Compound, Space group, Case, experiment, Method, Remark, Result
tetragonal Sr2IrH5, "I4mm, no. 107", -, -, DFT-LDA, -, computed E_g (direct) 0.724 eV
trigonal La3In2Ga, "P-3m1, no. 164", -, -, GGA-PBEsol, -, cell volume per atom 28.2 A^3/atom
tetragonal ZrAu4, "I4/m, no. 87", -, -, PET-OMAD-S (machine-learned potential), -, highest Γ-point phonon frequency of the simulation cell 180.0 cm^-1
orthorhombic Pd2SO, "Fmmm, no. 69", -, -, r2SCAN meta-GGA, -, E_form -0.47 eV atom⁻¹
trigonal Sn4Si3C, "P3m1, no. 156", -, -, GFN1-xTB (tight binding), without LO-TO splitting, highest phonon wavenumber at q = 0 (without LO–TO splitting) 548 cm^-1
Ba3HfZr2O9, P-3m1, +1.12% shear strain between [0001] and [11-20], -, HSE06 hybrid DFT, -, computed band gap 4.81 eV
In7AlAs8, F-43m, -, -, M06-HF, -, computed band gap 5.14 eV
trigonal Ba3SrTaNbO9, "P3m1, no. 156", -, -, r2SCAN meta-GGA, -, cell volume per atom 15.6 A^3/atom
Y4AsP2Se, P2/m, -, -, GGA-PBEsol, -, DOS within ~0.2 eV of E_F 0.209 states/eV per atom
NiGaSb, R-3m, -, -, HISS+SOC, -, computed band gap 0.00 eV
monoclinic LiSnBr3, "P2_1/m, no. 11", -, -, GGA-PBEsol, -, average electronic part of the relative permittivity 4.259; directionally averaged long-wavelength refractive index 2.064
B20 ruthenium monosilicide, -, biaxially strained by +0.75% in the (001) plane, -, r2SCAN meta-GGA, -, cell volume per atom 13.1 A^3/atom
rhombohedral HgZn4SeTe4, "R3m, no. 160", -, -, HISS+SOC, -, computed E_g (direct) 0.754 eV
CdZnSi2Sb3P, P1, -, -, SevenNet-l3i5 (machine-learned potential), -, cell volume per atom 26.8 A^3/atom
orthorhombic Sr2MgCdAl8, "Immm, no. 71", -, -, PBEsol+D3(BJ), doubtful: it includes the strain energy of another functional's geometry, E_form -0.09 eV atom⁻¹
Si7C, P-4m2, -, -, rMS-RPBEl, -, cell volume per atom 17.6 A^3/atom
cubic Ag3NbS4, "P-43m, no. 215", -, -, vdW-DF, -, computed E_g (direct) 1.887 eV
monoclinic Cd3BiClI2, "Pm, no. 6", -, -, HSE06 hybrid DFT, -, computed band gap 0.65 eV
HfZrS3Te, P3m1, +1.5% biaxial strain in the (0001) plane, -, optB86b-vdW, -, cell volume per atom 24.5 A^3/atom
orthorhombic TaTiPd4Zn2, "Cmmm, no. 65", -, -, r2SCAN meta-GGA, -, E_form -0.49 eV atom⁻¹
RbIn2TlSe4, P-6m2, -1% biaxial strain in the (10-10) plane, -, GGA-PBEsol, -, lowest optical-branch frequency at the BZ center (negative for an imaginary mode) 35.23 cm^-1
orthorhombic Ni5In, "Cmmm, no. 65", -, -, r2SCAN meta-GGA, -, lowest optical-branch frequency at the BZ center (negative for an imaginary mode) 130.8 cm^-1
rhombohedral Ca2AlBiO6, "R3, no. 146", -, -, MACE-MPA-0 (machine-learned potential), -, G_VRH 53.28 GPa; Young's modulus E in the Hill approximation 138.5 GPa; single-crystal elastic constant C11 223.9 GPa; single-crystal elastic constant C12 108.0 GPa; single-crystal elastic constant C13 62.39 GPa; single-crystal elastic constant C33 157.2 GPa
Rh2CuPb, Fm-3m, -, -, r2SCAN meta-GGA, -, cell volume per atom 15.3 A^3/atom
monoclinic Ag2Au2SnPbO4, "C2, no. 5", biaxially strained by +1% in the (001) plane, -, r2SCAN meta-GGA, doubtful, static relative permittivity 14.1
infinite-layer SrCuO2, -, uniaxially strained by +2.25% along [100], -, GGA-PBEsol, -, DOS within ~0.2 eV of E_F 0.181 states/eV per atom; mean Fermi velocity ⟨v_F⟩ 6.675 10⁵ m/s; energy relative to the unstrained structure 3.985 meV/atom; uniaxial stress (tension positive) 4.269 GPa
trigonal HgCdS2, "P3m1, no. 156", -, -, GGA-PBEsol, -, bulk modulus K 61 GPa
rhombohedral Sr2BiSbO6, "R-3, no. 148", -, -, GGA-PBEsol, -, electron effective mass m* 0.49 m₀
dhcp palladium, -, -, Pd (Fm-3m): volume 14.75 Å³/atom (diffraction), GFN1-xTB (tight binding), -, cell volume per atom 15.9 A^3/atom
monoclinic In4NSb2As, "Pm, no. 6", -, -, GGA-PBEsol, -, longitudinal wave velocity of the polycrystalline aggregate 3.756 km/s; v_t (polycrystal) 1.946 km/s; Debye temperature Θ_D from the average sound velocity 216.1 K
Sr3S2Te, P-3m1, -, -, GGA-PBEsol, -, cell volume per atom 29.5 A^3/atom
trigonal InAl2AsSb2, "P3m1, no. 156", -, -, DFT-LDA, -, G_VRH 27.52 GPa; Young's modulus E in the Hill approximation 70.93 GPa; single-crystal elastic constant C11 95.49 GPa; single-crystal elastic constant C12 37.99 GPa; single-crystal elastic constant C13 32.15 GPa; single-crystal elastic constant C33 108.2 GPa